Calculated properties

formula; symmetry; case; experimental value; method; remark; result
CuZn5O6; P3m1; +2.25% shear strain between [11-20] and [0001]; -; WC; -; magnetic moment 0.0 μB/atom
HoOs2Ge2; I4/mmm; -; -; DFT-PBEsol; -; ΔH_f -0.4 eV per atom
Cd2SeTe; R3m, No. 160; under biaxial strain of -1.2% in the (0001) plane; -; DFT-PBEsol; -; average volume per atom 31 A^3/atom
PbSiCSn; P3m1, No. 156; -; -; RPBE; -; ΔH_f 0.7 eV per atom
SnSiGe2; Cm, No. 8; -3% biaxial strain in (100), no Poisson relaxation; -; PET-OMAD-S (machine-learned potential); -; "total energy per atom referenced to zero strain 21.61 meV/atom; mean in-plane normal stress in the tension-positive convention -4.984 GPa"
MgAl2HfO6; R32, No. 155; -; -; DFT-PBE; -; average volume per atom 10 A^3/atom
Ruddlesden–Popper Li2SrNb2O7; I4/mmm, No. 139; under biaxial strain of +2% in the (001) plane; unstrained Li2SrNb2O7 (I4/mmm): volume 11.76 Å³/atom (diffraction); PET-OMat-S (machine-learned potential); -; average volume per atom 12 A^3/atom
MnPt2Ni9; P4/mmm, No. 123; -; -; DFT-PBEsol; -; magnetic moment 0.8 μB/atom
HfZr4S10; R-3m, No. 166; -; -; DFT-PBEsol; doubtful: it relaxed to a cell whose proportions differ from the given one's by over 8%; average volume per atom 20 A^3/atom
SnGe2O6; C222, No. 21; at p = 8 GPa; -; DFT-PBE; -; calculated minimum vertical band gap 1.857 eV
PbY2ZrO6; R32, No. 155; -; -; MACE-MPA-0 (machine-learned potential); -; average volume per atom 15 A^3/atom
WMo3Te8; Pmm2, No. 25; [010], [001] shear strain component = +4.5%; -; rev-vdW-DF2; -; "total energy per atom referenced to zero strain 3.166 meV/atom; shear stress σ_s 0.827 GPa"